- TiSnPb<sub>2</sub>O<sub>6</sub> (Pmm2), -1.6% biaxial strain parallel to (001): DFT (PBE) V/N 14.8 Å3/atom
- beta-gallium selenide (P6<sub>3</sub>/mmc): DFT-LDA V/N 23.5 Å3/atom; vs observed: volume = 24.24 Å³/atom (diffraction)